PBEsol with its own U and V run on MnPSe3 (R-3), on the r2SCAN+rVV10 structure finished: computed Eg = 1.8 eV [measured: band gap = 2.5 eV]
r2SCAN+D3 run on hexagonal La3CuGeSe7 (P6_3) finished: computed Eg = 1.6 eV [measured: band gap = 2.0 eV (hexagonal, approximate value)]
DFT-HSE06 run on monoclinic Ba3Sr2Ti5O15 (C2/m) finished: computed Eg = 3.3 eV [measured: Ba0.6Sr0.4TiO3 (alloy, Pm-3m): optical gap = 3.1 eV (ceramic, UV-vis absorption)]
DFT-HSE06 run on ThO2 (Fm-3m) finished: computed Eg = 6.2 eV [measured: band gap = 5.4 eV (fluorite (cubic), single crystal, spectroscopic ellipsometry)]
HSE06, changed by as much as spin-orbit coupling changes the semilocal one run on chalcopyrite cadmium germanium phosphide, at the r2SCAN geometry finished: computed Eg = 1.7 eV [measured: band gap = 1.8 eV]
HISS run on hexagonal TbInO3 (terbium indate) (P6_3cm), at the r2SCAN geometry (remark: 4f levels left out) finished: computed Eg = 4.3 eV
LAK run on cubic UO (uranium monoxide) (Fm-3m), based on the r²SCAN + U crystal structure finished: computed Eg = 0.0 eV
DD-RSH-CAM with spin-orbit coupling run on chalcostibite copper antimony disulfide, after r2SCAN+rVV10 structural relaxation finished: computed Eg = 1.8 eV [measured: band gap = 1.5 eV]
DFT-HSE06 run on SmBiW2O9 (Pnma), on the r2SCAN structure (remark: 4f levels left out) finished: computed Eg = 4.4 eV
PBE0 run on monoclinic KInS2 (C2/c), after r2SCAN+rVV10 structural relaxation finished: computed Eg = 3.9 eV
PBE0 run on KClO4 (Pnma) finished: computed Eg = 8.7 eV [measured: band gap = 6.0 eV (approximate value)]
HSEsol run on triclinic NbBr5 (niobium pentabromide) (P-1) finished: computed Eg = 2.6 eV [measured: NbBr5 (phase not stated): band gap = 2.0 eV]
PBEsol with ACBN0's U's run on marcasite-type osmium diantimonide, at the r2SCAN geometry (remark: with no U on a p shell) finished: computed Eg = 0.3 eV [measured: band gap = 0.2 eV]
AM05 run on tetragonal LiOH (lithium hydroxide) (P4/nmm) finished: computed Eg = 4.0 eV
HSEsol run on paraelectric antimony sulfoiodide finished: computed Eg = 2.2 eV [measured: band gap = 1.9 eV (powder, room-temperature diffuse reflectance)]
CAM-B3LYP run on β-gallium(II) sulfide (P6_3/mmc), after r2SCAN+rVV10 structural relaxation finished: computed Eg = 5.1 eV [measured: band gap = 2.5 eV]
r2SCANh run on monoclinic CsSbSe2 (P2_1/c), after r2SCAN+rVV10 structural relaxation finished: computed Eg = 2.0 eV
revTPSS run on ZnAl2O4 spinel (Fd-3m) finished: computed Eg = 4.0 eV
rVV10 run on Ru2Si3 (Pbcn) finished: computed Eg = 0.6 eV [measured: band gap = 1.08 eV (orthorhombic, single crystal, from intrinsic-region resistivity, electrical resistivity)]
HSE06+D3 run on alpha-NiS (P63/mmc) (remark: D3 may have made this false) finished: computed Eg = 2.1 eV [measured: band gap = 0.15 eV (hexagonal NiAs-type, low-temperature phase, single crystal, optical reflectivity)]
DFT-r2SCAN run on rhombohedral RbTi2(PO4)3 (R-3c) finished: computed Eg = 3.2 eV
G0W0 from PBE run on triclinic KAg2SbS3 (P-1), at the r2SCAN geometry finished: computed Eg = 2.6 eV
r2SCANh run on hexagonal Fe2BP3O12 (P6_3/m) finished: computed Eg = 3.6 eV
r2SCANh run on double perovskite Ba2CoWO6 finished: computed Eg = 2.2 eV [measured: optical gap = 2.6 eV (single crystal, surface photovoltage at room temperature)]